With EAM (force field), we obtain for Mg2PtAl (space group P6_3/mmc) a volume of 20.1 Å³ per atom.
Calculations on Mg4SSe2Te (space group Aem2) with DD-r2SCANH yield a median energy of optical excitations of 7.644 eV.
Calculations on C14H12O8S4 (space group P-1) with rVV10 yield a hole effective mass (harmonic mean over directions) of 2.092 mₑ.
Calculations on 2H-CuAlO2 (space group P6_3/mmc) (uniaxial [11-20] strain of +1.6%) with mTASK yield a conduction-band effective mass of 0.72 mₑ.
With SCAN+rVV10, we obtain for MoW3S7Te (space group P3m1) a calculated Eg^dir of 0.887 eV.
Calculations on COS (space group R3m) (at p = 3 GPa) with rev-vdW-DF2 yield a lowest optical phonon frequency at Γ (imaginary shown as negative) of 156.9 cm-1.
Calculations on Mg6SnAl (space group P4/mmm) (on the lattice of Mg6GaAl) with r2SCAN meta-GGA yield a C33 of 105.0 GPa, a Poisson's ratio (Voigt–Reuss–Hill average) of 0.279, a speed of sound (longitudinal, polycrystalline) of 5.825 km s⁻¹, a speed of sound (shear waves, polycrystal) of 3.226 km s⁻¹ and an elastic Debye temperature θD of 392.5 K.
Calculations on orthorhombic GeS (space group Pnma) with r2SCAN+rVV10 yield a conduction-band effective mass of 0.29 mₑ.
Calculations on zircon ScVO4 with mBJ yield a calculated bandgap of 3.63 eV. Experimentally, it has an optical gap of 3.49 eV (77 K, lowest band of the luminescence excitation spectrum).
With r2SCAN meta-GGA, we obtain for In2Ga3P5 (space group Imm2) (-0.8% biaxial strain in the (100) plane) a volume of 22.1 Å³ per atom.
Calculations on MgSnBr6 (space group P312) with r2SCAN meta-GGA yield a calculated Eg^dir of 1.029 eV.
Calculations on Zn4SnSiO8 (space group P3m1) with rigid-ion Morse (force field) (remark: without LO-TO splitting) yield a highest Γ-point phonon frequency of 901 cm-1.